formula; symmetry; system; functional; remark; V/N [Å³ per atom]; lab value
Ge2Si; I-4m2; biaxial ε_∥ = -2%, (110) plane; Tersoff (force field); -; 21.2; -
wurtzite SiGe; P63mc; -; BLYP; -; 23.2; -
3R-lithium titanium disulfide; R-3m; -; MACE-MPA-0 (machine-learned potential); -; 16.2; LiTiS2 (P-3m1): volume = 16.03 Å³/atom (diffraction)
HfZrS2Se2; P-3m1; biaxial ε_∥ = -1%, (0001) plane; PET-OMAD-S+D3(BJ) (machine-learned potential); -; 21.1; -
Nb2W2Mo; Cm; biaxial ε_∥ = +3%, (001) plane; PBEsol; -; 16.7; -
PbCl2 (lead(II) chloride); P63mc; -; LDA; doubtful: it relaxed to a cell whose proportions differ from the given one's by over 8%; 27.2; PbCl2 (Pnma): volume = 25.91 Å³/atom (diffraction)
AgPb3; Pm-3m; -; PET-MAD-S 1.6 (machine-learned potential); -; 28.0; -
HfTi3Si8; Pmm2; -; PBEsol; -; 14.4; -